In the lab, HfO2 (P21/c) shows a volume of 11.53 Å³/atom (diffraction). DFT-PBEsol predicts that anatase hafnium oxide has an atomic volume of 13.8 Å3/atom. DFT (r2SCAN) gives Ir2Al9 (001) (P21/c, #14) (13.1-Å-thick slab) a DOS at the Fermi level of 0.312 states/eV per atom. PET-OMat-S (machine-learned potential) gives AuSn2 (111) (Fm-3m, #225) (7.7-Å-thick slab) an E_surf of 0.31 J/m2. r²SCAN+rVV10 gives a (010) thin film of BaSnS2 (ca. 12 Å thick, outermost barium exchanged for strontium) an electron affinity χ of 2.15 eV. DFT (LDA) gives BaSc2ZrO6 (Pmc21) (remark: doubtful) a hole effective mass (harmonic mean over directions) of 1.574 mₑ. DFT-PBEsol gives InGaO3 II (10-10) (8.6-Å-thick slab) an E_surf of 1.00 J/m2. HSE06@PBE gives Ga2AlP2As (100) (I-4m2, #119) (5.9-Å-thick slab) an electron affinity χ of 4.81 eV. DFT-PBEsol gives WMoGeSi3 (010) (Amm2, #38) (9.1-Å-thick slab) a work function Φ of 4.39 eV. DFT (LDA) gives a two-dimensional structure of CrCo3O8 (R-3m, #166) (2-layer-thick film) an electronic DOS in a window of about ±0.2 eV centered on the Fermi energy of 0.847 states/eV per atom and a largest atomic spin magnetic moment of 1.186 μ_B. DFT-PBE predicts that the As_{S} defect in BaNa2S2 (P-3m1, #164) (substituted fraction x = 1/12) has a cell spin magnetic moment of 1 μ_B and a largest atomic spin magnetic moment of 0.617 μ_B. DFT-PBE predicts that a (110) film of LiPd2Sn (about 9 Å thick, with Ga for the outermost Sn) has a computed band-gap energy of 0.00 eV. PBE+D3(BJ) predicts that Zn3SSeTe (Cm, #8) (remark: doubtful: it includes the strain energy of another functional's geometry) has an enthalpy of formation of -0.60 eV atom⁻¹. DFT (r2SCAN) predicts that the (001) surface of tetragonal BaO2 (I4/mmm) (3.4 Å film) has an electron affinity χ of 1.28 eV. DFT-PBE gives the N_{C} defect (site 1 of 2) in Si6GeC5 (P31m, #157) (substituted fraction x = 1/15) a length of lattice vector a of 5.606 angstrom, a lattice constant c of 5.282 angstrom, a mean distance between the dopant and its 4 nearest neighbours of 1.921 angstrom and a change in average atomic volume of -0.374 %. TPSS gives ZrVTeS7 (P1, #1) (remark: doubtful: it includes the strain energy of another functional's geometry) a mixing energy relative to ZrVTe8 and ZrVS8 in the P422 structure of 14.38 meV/atom. DFT (LDA) predicts that GaAlAsSb (11-20) (P3m1, #156) (8.5-Å-thick slab) has a VBM depth below vacuum of 5.28 eV.